DFT results

SevenNet-0 (machine-learned potential) gives Li2UTe3 [C2/m] a V/N of 27.8 Å³/atom. HSE06 gives RbKCl$_2$F$_{12}$ [R-3] ((11-20) biaxial strain, ε = -2%) a V/N of 15.2 Å³/atom. r2SCAN predicts that Cd$_5$Hg$_2$Te$_7$ [R3m] has a V/N of 35.4 Å³/atom. LDA gives RuSi$_2$ [Immm] a V/N of 13.6 Å³/atom. LDA predicts that V$_5$RhGa$_2$ [P-4m2] has a V/N of 12.8 Å³/atom. r2SCAN gives NbRhAl$_5$ [P4/mmm] a V/N of 16.0 Å³/atom. HSE06 predicts that chalcopyrite MgSiP2 [I-42d] (-3% uniaxial strain along [110]) has a V/N of 20.5 Å³/atom. When unstrained MgSiP2 (I-42d) is measured, the volume is 20.65 Å³/atom (diffraction). LAK predicts that Mo$_2$WSi$_3$C$_6$ [P3m1] has a V/N of 11.7 Å³/atom. PBEsol predicts that hexagonal La$_2$O$_3$ ((11-20) biaxial strain, ε = -1%) has a V/N of 15.8 Å³/atom. Experimentally, unstrained La2O3 (Ia-3) has a volume of 18.62 Å³/atom (diffraction). PBEsol gives In4Al2P5As [P3m1] a V/N of 24.0 Å³/atom. SevenNet-0 (machine-learned potential) predicts that BaCu2SiSe4 [I222] has a V/N of 25.5 Å³/atom. PBEsol predicts that Mo$_2$Ag$_3$Co$_3$ [Amm2] has a V/N of 14.0 Å³/atom.